{"compound": "(111) face-centered cubic Pd surface", "system": "4.5 Å film", "method": "DFT (LDA)", "work function Φ [eV]": 5.65, "expt.": "work function 5.55 eV ((111) face)"}